Task: estimate the PBEsol against the same mixture result for AlZr2C MAX phase (P6_3/mmc) (compare: mixture).
Answer: ΔE vs. competing-phase mixture (PBEsol) 21 meV/atom

Q: What does DFT-r2SCAN give for Na2HgTiO4 (P2/c)?
A: The E_f is -2.08 eV per atom.

Q: What does DFT-r2SCAN give for michenerite (PdBiTe)?
A: The crystallographic density Dx is 9.68 g/cm^3, the decomposition energy ΔEd (compound minus competing phases) is -29 meV/atom, the energy of cohesion is 3.23 eV per atom and the DOS at the Fermi level is 0.46 per eV per atom.
When it is measured, the density is 10 g/cm³ (michenerite, X-ray density, approximate).

Q: What does DFT-r2SCAN give for Bi2AgY (P4/nmm)?
A: The volume per atom is 26.4 Å³/atom.

Task: estimate the DFT-r2SCAN result for Al4Hf (I4/m).
Answer: magnetization M 0.00 μB per atom

Task: estimate the DFT-r2SCAN result for GaZr2N (P6_3/mmc).
Answer: lowest principal resistivity ρ_min at 300 K (phonon scattering only) 27.52 micro-ohm cm

Task: estimate the r2SCAN+D4 result for LaOBr (P4/nmm).
Answer: calculated smallest direct gap 4.25 eV
In experiments on it, the band gap is 5.35 eV (powder, diffuse reflectance).

Task: estimate the DFT-PBE result for Rh6PaAs4 (P-6m2).
Answer: volume per atom 16.0 Å³/atom

Q: What does r2SCAN+rVV10 give for BaIBr (Pnma)?
A: The lowest optic-mode frequency ω_opt,min is 48 cm-1 and the frequency of the highest phonon mode is 154 cm-1.

Q: What does DFT-HSE06 give for Hg5Cl4 (C2/m)?
A: The calculated bandgap energy is 2.39 eV.

Task: estimate the DFT-PBE result for AuSrGe (P-6m2).
Answer: crystallographic density Dx 7.77 g/cm^3, decomposition energy ΔEd (compound minus competing phases) -24 meV/atom, energy of cohesion 3.48 eV per atom and DOS at the Fermi level 0.42 per eV per atom

Task: estimate the DFT-r2SCAN result for Ru3B (P-6m2).
Answer: crystallographic density Dx 11.00 g/cm^3, decomposition energy ΔEd (compound minus competing phases) 86 meV/atom, energy of cohesion 6.36 eV per atom and DOS at the Fermi level 0.77 per eV per atom

Task: estimate the r2SCAN, of the electrons alone, at long wavelengths result for Re2TlLiO8 (P-3).
Answer: double refraction 0.075 and refraction index 1.764

Q: What does DFT-HSE06 give for Na2PtTe2 (Cmc21)?
A: The calculated bandgap energy is 1.43 eV.

Q: What does GW (G0W0 from r2SCAN) give for orthorhombic MgB12C2?
A: The calculated bandgap energy is 3.18 eV.

Task: estimate the Boltzmann equation in PET-MAD, on a structure that the potential relaxed and DFT didn't result for cadmium metaarsenate (P-31m) (temperature: 300).
Answer: ratio of coherences' conductivity κC to total lattice thermal conductivity at 300 K (Boltzmann equation, machine-learned force field) 3 %, Γ_4ph/Γ_total of heat-carrying modes (300 K, BTE, ML potential) 5 % and MLIP-BTE mean free path Λ50 at 50% thermal conductivity accumulation at 300 K 27.9 nm

Task: estimate the DFT-r2SCAN result for SnZn4NaAs2 (P-6m2).
Answer: volume per atom 21.2 Å³/atom

Task: estimate the DFT-PBEsol result for SnCuLi (F-43m).
Answer: magnetization M 0.00 μB per atom

Task: estimate the phonons alone in PBEsol, at 300 K result for CsCl-type CdLu.
Answer: electronic mean free path ℓ at T = 300 K 6.3 nm

Q: What does DFT-r2SCAN give for sodium metabismuthate (Fd-3m)?
A: The magnetization M is 0.00 μB per atom.

Task: estimate the DFT-PBEsol result for Pd7LaB2 (P-6m2).
Answer: minimum optical phonon frequency at q = 0 -24 cm-1 and ω_max(Γ) without LO-TO splitting 641 cm-1

Q: What does DFT-r2SCAN give for U2CoS5 (C2/c)?
A: The maximum local magnetic moment is 1.87 Bohr magnetons, the Js is 0.37 T, the absolute value of the spin polarization at EF is 100 % and the lowest energy among non-FM spin configurations, referenced to FM is 9 meV per magnetic atom.

Q: What does DFT-HSE06 give for TlBAs2 (I-42d)?
A: The calculated bandgap energy is 0.61 eV.

Q: What does HSE06, on the structure from r2SCAN give for TlAsF4 (P21/m)?
A: The HSE06 electronic dielectric constant is 2.69.